Formula	Symmetry	Method	Remark	Result	measured
BaNi2(AsO4)2	R-3	r²SCAN	-	site magnetic moment (max.) 1.66 μB; magnetic polarization J 0.00 T; ferromagnetic stabilization energy relative to the lowest competing magnetic order -7 meV per magnetic atom	ordered moment 2 μB (for Ni, 4.2 K, neutron diffraction)
DyMn6Ge6	P6/mmm	r²SCAN	4f moments left out	site magnetic moment (max.) 2.45 μB; magnetic polarization J 0.00 T; magnitude of the spin polarisation P at the Fermi energy 0.00 %; ferromagnetic stabilization energy relative to the lowest competing magnetic order -18 meV per magnetic atom	ordered moment 9 μB (for Dy, 2 K, neutron diffraction)